DFT results

In experiments on CsAuO (tetragonal, KAgO type, I-4), the density is 7.26 g/cm³ (directly measured density). At the DFT (PBEsol) level, CsAuO (Cmcm, no. 63) shows a unit cell dimension a of 5.790 Å, a length of lattice vector b of 10.56 Å, a c-axis lattice parameter of 5.831 Å, a mass density of 6.441 g/cm³ and a nearest-neighbor distance averaged over all atoms of 2.330 Å.
According to PBE+U, MgMn7O12 (R-3, no. 148) has a unit cell dimension a of 10.59 Å and a c-axis lattice parameter of 6.417 Å.
At the DFT (PBE) level, La4S5O (Cm, no. 8) (-2.4% biaxial strain in the (001) plane) shows a unit cell dimension a of 16.71 Å, a length of lattice vector b of 4.186 Å, a c-axis lattice parameter of 7.995 Å, a mass density of 4.810 g/cm³, a nearest-neighbor distance averaged over all atoms of 2.680 Å and a shortest bond length from S to its first coordination sphere of 2.786 Å.
At the DFT (PBE) level, Co5Cu (P-3m1, no. 164) (-1.6% biaxial strain in the (0001) plane) shows a unit cell dimension a of 2.453 Å, a c-axis lattice parameter of 12.44 Å, a mass density of 9.175 g/cm³, a nearest-neighbor distance averaged over all atoms of 2.453 Å, a shortest bond length from Cu to its first coordination sphere of 2.453 Å and a maximum first-shell bond length around copper of 2.578 Å.
According to r2SCAN+D3(BJ), ordered GaSe0.5S0.5 (P6_3mc, no. 186) (-1.5% biaxial strain in the (0001) plane) has a unit cell dimension a of 3.611 Å, a c-axis lattice parameter of 15.91 Å, a mass density of 4.632 g/cm³, a nearest-neighbor distance averaged over all atoms of 2.376 Å, a shortest bond length from Ga to its first coordination sphere of 2.337 Å and a maximum first-shell bond length around gallium of 2.429 Å.
At the DFT (LDA) level, CoPd2NiGe4 (Pm, no. 6) shows a unit cell dimension a of 5.503 Å, a length of lattice vector b of 3.398 Å, a c-axis lattice parameter of 5.998 Å, a mass density of 9.196 g/cm³, a nearest-neighbor distance averaged over all atoms of 2.371 Å and a ∠(a, c) of the conventional cell of 90.15 degrees.
At the DFT (PBE) level, Bi2ScAlO6 (P4/mmm, no. 123) (at 2 GPa) shows a unit cell dimension a of 3.952 Å, a c-axis lattice parameter of 7.753 Å, a mass density of 8.036 g/cm³, a nearest-neighbor distance averaged over all atoms of 2.075 Å, a shortest bond length from Bi to its first coordination sphere of 2.719 Å and a maximum first-shell bond length around bismuth of 2.817 Å.
At the DFT (PBEsol) level, Ba2HfNbO6 (P4/mmm, no. 123) shows a unit cell dimension a of 4.112 Å, a c-axis lattice parameter of 8.248 Å, a mass density of 7.645 g/cm³ and a nearest-neighbor distance averaged over all atoms of 2.217 Å.
At the DFT (PBEsol) level, Sr2ZrSnO6 (P4/m) shows a unit cell dimension a of 5.710 Å, a c-axis lattice parameter of 4.157 Å, a mass density of 5.896 g/cm³ and a nearest-neighbor distance averaged over all atoms of 2.173 Å.
Experimentally, InS (Pnnm) has a = 4.443, b = 10.642, c = 3.94 Å (diffraction, on the paper's own axes). Experimentally, unstrained InS (orthorhombic, Pnnm) has a density of 5.2 g/cm³ (298 K). At the DFT (PBEsol) level, orthorhombic InS (Pnnm, no. 58) (-1.5% biaxial strain in the (001) plane) shows a unit cell dimension a of 4.292 Å, a length of lattice vector b of 10.54 Å, a c-axis lattice parameter of 3.986 Å, a mass density of 5.410 g/cm³, a nearest-neighbor distance averaged over all atoms of 2.498 Å and a shortest bond length from In to its first coordination sphere of 2.498 Å.
Experiment gives WN (phase not stated) a density of 15940 kg/m³. At the DFT (PBE) level, WN (P6_3mc, no. 186) shows a unit cell dimension a of 2.918 Å, a c-axis lattice parameter of 6.459 Å, a mass density of 13.79 g/cm³, a nearest-neighbor distance averaged over all atoms of 2.006 Å and a shortest distance between tungsten and a neighbouring atom of 2.006 Å.
At the DFT (r2SCAN) level, CuAu-ordered GaP0.5As0.5 shows a unit cell dimension a of 3.930 Å, a c-axis lattice parameter of 5.557 Å, a mass density of 4.747 g/cm³ and a nearest-neighbor distance averaged over all atoms of 2.393 Å.